Benchmark for C18H8N4O2 (C2/m)

Volume
- calculated, r2SCAN+D4: 9.642 Å³/atom
- calculated, r2SCAN+rVV10: 9.47 Å³/atom
- calculated, vdW-DF3-opt2: 9.366 Å³/atom
- calculated, DFT-LDA: 8.96 Å³/atom
- calculated, r2SCAN+D3(BJ)-ATM: 9.673 Å³/atom
- calculated, HSE06+D3: 9.858 Å³/atom
- calculated, rVV10: 9.587 Å³/atom
- calculated, HSE06+D3(BJ): 9.766 Å³/atom
- calculated, r2SCAN+D3(BJ): 9.565 Å³/atom
- calculated, SevenNet-0+D3(BJ) (machine-learned potential): 9.39 Å³/atom
- lab: 10.04 Å³/atom (296 K, diffraction)